DFT results

random zinc-blende GaAs0.75P0.25 alloy | r²SCAN | lattice constant a 5.611 Å | mean As-Ga bond length 2.447 Å | mean Ga-P bond length 2.379 Å
Al$_{0.67}$Sc$_{0.33}$N with 12.5% cation-site B doping in the layered-hexagonal (h-BN-type) phase, layers held planar, fully relaxed, single Al$_{26}$Sc$_{16}$B$_6$N$_{48}$ SQS | PBEsol (remark: not checked against measurements) | lattice constant a 3.367 Å | lattice constant c 4.408 Å
polar o-ZrO$_2$ with 6.25% of the cations replaced by Ge, (111) film, +1% biaxial strain, one Zr$_{30}$Ge$_2$O$_{64}$ SQS | r2SCAN+rVV10 (remark: not checked against measurements) | lattice constant a 5.328 Å | lattice constant b 5.051 Å | lattice constant c 5.075 Å
Al$_{0.67}$Sc$_{0.33}$N with 8.33% cation-site B doping in the layered-hexagonal (h-BN-type) phase, layers held planar, fully relaxed, single Al$_{28}$Sc$_{16}$B$_4$N$_{48}$ SQS | r²SCAN (remark: not checked against measurements) | lattice constant a 3.363 Å | lattice constant c 4.434 Å
GaN in the flat-layer P6_3/mmc-type hexagonal structure (planarity imposed), with Mg on 25% and Nb on 12.5% of cation sites, fully relaxed, single Ga$_{30}$Mg$_{12}$Nb$_6$N$_{48}$ SQS | PBEsol (remark: not checked against measurements) | lattice constant a 3.423 Å | lattice constant c 4.521 Å
PdSn3 (Cmce), axes b < c < a | r²SCAN | lattice constant a 17.358 Å | lattice constant b 6.490 Å | lattice constant c 6.527 Å [experimental value: a = 17.147, b = 6.458, c = 6.488 Å (diffraction, on the paper's own axes)]
polar orthorhombic (Pca21) HfO2 with Ti on 12.5% of the cation sites, (111) film at 0% biaxial strain, one quasi-random Hf28Ti4O64 cell | PBEsol (remark: not checked against measurements) | lattice constant a 5.212 Å | lattice constant b 4.972 Å | lattice constant c 5.013 Å
perovskite cell of 8 SrTiO$_3$ units with 1 of its titanium atoms replaced by zirconium, stress-free, space group R3, pseudocubic axes a ≤ b ≤ c | LDA (remark: not checked against measurements) | lattice constant a 3.884 Å | lattice constant b 3.884 Å | lattice constant c 3.884 Å | volume per formula unit 58.58 Å³ | mean bond angle at the anions that join octahedra 166.5 degrees | largest deviation of a cell angle from 90° 0.1 degrees
Ba$_3$Ti$_2$O$_7$ in the Ruddlesden-Popper structure, (001) film at +2% biaxial strain, space group Fmm2, the ideal Ruddlesden-Popper cell's axes a ≤ b | r2SCAN+rVV10 (remark: not checked against measurements) | lattice constant a 4.090 Å | lattice constant b 4.090 Å | lattice constant c 20.897 Å | volume per formula unit 174.81 Å³ | mean bond angle at the anions that join octahedra 172.7 degrees
zb-GaN:Ca,Zr with Ca on 12.5% and Zr on 12.5% of cation sites, fully relaxed, single Ga$_{36}$Ca$_6$Zr$_6$N$_{48}$ SQS | r2SCAN+rVV10 (remark: not checked against measurements) | lattice constant a 4.642 Å
polar orthorhombic (Pca21) Hf0.5Zr0.5O2 with Y on 12.5% of the cation sites, Ge on 6.25% of the cation sites and compensating vacancies on 3.12% of the O sites, stress-free, one quasi-random Hf13Zr13Y4Ge2O62 cell | r²SCAN (remark: not checked against measurements) | lattice constant a 5.263 Å | lattice constant b 5.095 Å | lattice constant c 5.125 Å
GaN (wurtzite), La content 33.3% of cation sites, (0001) film, -1% biaxial strain, one Ga$_{32}$La$_{16}$N$_{48}$ SQS | LDA (remark: not checked against measurements) | lattice constant a 3.361 Å | lattice constant c 5.516 Å